intermetallic LiCuAg3Zn4 (Imm2, No. 44) was studied in HSE03, where its computed band gap equals 0.00 eV.
Within r²SCAN+rVV10, the sodium thallium aluminum fluoride NaTl2AlF6 (Fm-3m, No. 225) is found to have a computed band gap of 4.83 eV.
N2OTaY (Pmc2_1, No. 26) was studied in r²SCAN+rVV10, where its computed band gap equals 1.81 eV. Experiment gives N2OTaY (alloy, Pnma) a band gap of 2.1 eV (diffuse reflectance).
The (110) facet of cesium thallium manganese chloride Cs2TlMnCl6 (Fm-3m, No. 225) (14.9 Å film) was studied in r2SCAN meta-GGA, where its computed band gap equals 0.00 eV.
Mg2Cd3S3Se2 (R3m) was studied in BEEF-vdW, where its computed band gap equals 1.10 eV.
Within HSE06 hybrid DFT, the (101) intermetallic CaAg4Zn2 surface (I4/mmm, No. 139) (12.5 Å film) is found to have a computed band gap of 0.00 eV.
Within rSCAN, hexagonal La2O3 (P-3m1) is found to have a computed band gap of 4.22 eV. When it is measured, the band gap is 5.4 eV (single crystal, optical absorption edge).
Within HSE06 hybrid DFT, the (10-10) facet of indium sulfide In2S (P31m, No. 157) (5.7 Å film) is found to have a computed band gap of 0.72 eV.
Within MS0, the barium zinc oxide BaZnO2 (Pna2_1, No. 33) is found to have a computed band gap of 2.69 eV.
Ag2AlFe2Ga3Rh8 (I4/mmm, No. 139) was studied in DFT (PBEsol), where its computed band gap equals 0.00 eV.
Within HLE17, the (010) facet of cadmium mercury oxide Cd2HgO3 (Imm2, No. 44) (21.7 Å film) is found to have a computed band gap of 0.62 eV.
the (110) Hg2MgSSe2 surface (Cmc2_1, No. 36) (12.6 Å film) was studied in HSE12, where its computed band gap equals 2.15 eV.
Within r2SCAN meta-GGA, the (100) surface of CsPbI3 (Cmcm) (9.4 Å film) is found to have a computed band gap of 2.60 eV.
the cesium samarium sulfide CsSmS2 (R-3m, No. 166) was studied in DFT (PBEsol), where its computed band gap equals 0.00 eV.
The (11-20) surface of Ba2SrCa (R3m) (8.3 Å film) was studied in rev-vdW-DF2, where its computed band gap equals 0.00 eV.
the (100) Cu2GeSeTe2 surface (Imm2, No. 44) (6.4 Å film) was studied in DFT (PBEsol), where its computed band gap equals 0.00 eV.